formula; space group; functional; remark; result; measured
Sr4Zn2SbAsBi2; Cm; r²SCAN; -; CBM effective mass 0.56 m0; -
Hf2Co; #140; GGA-PBEsol; -; volume per atom 17 Å^3/atom; -
GaSe; #8; r²SCAN+D3(BJ); -; volume per atom 25 Å^3/atom; GaSe (P63/mmc): volume = 24.13 Å³/atom (diffraction)
Mn2InSbO6; #146; GGA-PBEsol; not the ground state; E_form -1.4 eV/atom; -
1T-NbS2; #164; vdW-DF3-opt1; -; volume per atom 19 Å^3/atom; -
Na2TiO3; #44; r²SCAN; doubtful; hole conductivity effective mass (directional harmonic mean) 4.050 m0; -
TaTi3V2Cu2; Pmm2; r²SCAN; -; "near-Fermi-level density of states (DOS, window half-width ≈ 0.4 eV) 0.944 states/eV per atom; frequency of the highest optical mode at Γ in the computed cell 350.3 cm-1; enthalpy of mixing ΔH_mix from the P42/mmc end members Ti2VCu and Ta2VCu -11.65 meV atom⁻¹"; -
Na2SrAsF; #123; PET-MAD-S 1.6 (machine-learned potential); -; E_form -1.8 eV/atom; -